Simulation summary

compound  symmetry  case  method  remark  result  experimental value
ordered Zr0.5Ti0.5Ge  R-3m  under uniaxial strain of -1.6% in the [0001] direction  PBE  -  mean atomic volume 19.0 Å^3/atom  -
LuScTi2O7  C2/m  -  r²SCAN  -  formation energy per atom -3.61 eV per atom  -
Zr2TaNbN4  Pmm2  -  r²SCAN  -  mean atomic volume 11.3 Å^3/atom  -
Na8IrPtO8  P4/m  under uniaxial strain of +1.2% in the [110] direction  PET-OMAD-S (machine-learned potential)  -  E_strain 0.502 meV atom⁻¹; longitudinal stress in uniaxial tension (+) or compression (−) 0.984 GPa  -
CaSrZrSnO6  P4/mmm  -  PBE  -  mean atomic volume 14.1 Å^3/atom  -
BiSb5Te9  -  sheet, +2% uniaxial strain in its plane, at right angles to a shortest lattice vector  PET-OMat-S+D3(BJ) (machine-learned potential)  -  E_strain 1.886 meV atom⁻¹; σ2D (uniaxial, tensile positive) 0.924 N/m  -
CoMnP  P-62m  -  MACE-MPA-0 (machine-learned potential)  -  softest optical mode frequency at q = 0 (negative if unstable) 130.7 cm-1  -
CaBi2SnO6  R-3  biaxially strained by +1.5% in the (0001) plane  PBE  -  strain perpendicular to the (0001) plane -0.546 %  -
ordered BaHf0.5Zr0.5O3  P4/mmm  -  r²SCAN  -  mean atomic volume 14.7 Å^3/atom  -
2H-SnS2  P-3m1  (0001) biaxial strain, ε∥ = -2.4%, ε⊥ = 0  GW (G0W0 from PBE)  -  calculated minimum vertical band gap 2.739 eV  unstrained SnS2 (CdI2 type (C6), P-3m1): smallest direct gap = 2.88 eV (direct transition, optical absorption)
WSSe  -  2D slab, -1.6% equibiaxial in-plane strain  PBE0@PBE  -  calculated energy band gap 2.92 eV  -
AgAsF4  Cmmm  -  PBEsol  -  calculated energy band gap 1.33 eV  -
ordered Mg0.5Zn0.5O  P4/mmm  under uniaxial strain of -0.8% in the [110] direction  PBE  -  unit cell dimension a 3.032 Å; unit-cell edge length c 4.301 Å; D_calc 5.110 g/cm3; mean nearest-neighbor separation 2.133 Å; shortest Zn nearest-neighbour distance 2.133 Å; longest Zn bond length in the first coordination shell 2.156 Å  -
Rb2PdAgF6  Fm-3m  -  vdW-DF-cx  -  formation energy per atom -2.16 eV per atom  -
BaCuPbO4  I4mm  biaxially strained by +2.25% in the (100) plane  PBEsol  -  mean atomic volume 14.1 Å^3/atom  -
zinc-blende CdTe  F-43m  +1% biaxial strain in the (110) plane  B3LYP  -  calculated minimum vertical band gap 1.789 eV  unstrained CdTe (cubic, F-43m): band gap = 1.45 eV
Ti  P6/mmm  -  r²SCAN  -  density of states within about 0.2 eV of the Fermi energy 0.790 states/eV per atom; mean Fermi speed 2.266 10⁵ m/s; total energy relative to the hexagonal close-packed (A3) phase -14.90 meV atom⁻¹  -
GeSiN2O  P2_1  -  LDA  -  electron effective mass 0.44 m₀  -
Ga2B3N3As2  Cm  -  PBE0@PBE  -  calculated energy band gap 1.86 eV  -
Sc3In2AlN6  P3m1  biaxially strained by -0.75% in the (0001) plane  CHGNet 0.3.0+D3(BJ) (machine-learned potential)  -  E_strain 1.289 meV atom⁻¹; average of the two in-plane principal stresses (tension taken as positive) -2.486 GPa  -
Zr2TiSnS8  P2/m  under uniaxial strain of +0.75% in the [100] direction  PBE+D3(BJ)  -  longest Ti bond length in the first coordination shell 2.478 Å; mean ε_trans -0.163 %  -
TaZn2  P63/mmc  +2% biaxial strain in the (0001) plane  PBE  -  unit cell dimension a 5.161 Å; unit-cell edge length c 8.006 Å; D_calc 11.21 g/cm3; mean nearest-neighbor separation 2.621 Å; shortest Ta nearest-neighbour distance 2.887 Å; longest Ta bond length in the first coordination shell 3.182 Å  unstrained TaZn2 (MgZn2 type (C14), P63/mmc): a = 5.07, c = 8.21 Å
ordered NbAs0.5P0.5  Pc  under uniaxial strain of +1.5% in the [001] direction  PBEsol  -  mean atomic volume 16.5 Å^3/atom  -
CdGe4Se2Te3  I4mm  -  PET-OMat-S (machine-learned potential)  without LO-TO splitting  maximum zone-center phonon frequency (no LO-TO splitting) 196 cm-1  -
Cu2O  Pn-3m  under uniaxial strain of +3% in the [111] direction  PBE+U  -  mean atomic volume 13.9 Å^3/atom  unstrained Cu2O (Pn-3m): volume = 12.96 Å³/atom (diffraction)
Ti3VWC5  R3m  -  r²SCAN  -  unit cell dimension a 3.036 Å; unit-cell edge length c 37.35 Å; D_calc 7.328 g/cm3; mean nearest-neighbor separation 2.140 Å  -
KLiSe2  P63/mmc  on the lattice of KLiS2  HSE06  -  calculated energy band gap 1.00 eV  -
VWSe4  -  2D slab, +4% equibiaxial in-plane strain  MACE-MPA-0 (machine-learned potential)  -  E_strain 30.02 meV atom⁻¹; mean in-plane 2D stress (positive = tensile) 3.616 N/m  -
ScCuCr2S4  P4/mmm  -  PET-OMat-S (machine-learned potential)  -  mean atomic volume 16.4 Å^3/atom  -
ordered Ca0.5Sr0.5SnO3  Fm-3m  -  MACE-MPA-0 (machine-learned potential)  without LO-TO splitting  maximum zone-center phonon frequency (no LO-TO splitting) 799 cm-1  -
CsLiCrO4  F-43m  -  AM05  -  K0 35 GPa  -
NiAs-type CrTe  -  FM state  PBEsol  -  density of states within about 0.4 eV of the Fermi energy 0.654 states/eV per atom; degree of spin polarisation around EF 36.68 %; maximum spin magnetic moment on a single atom 3.376 μ_B  CrTe (NiAs type, P63/mmc): ordered moment = 2.45 μB (for Cr)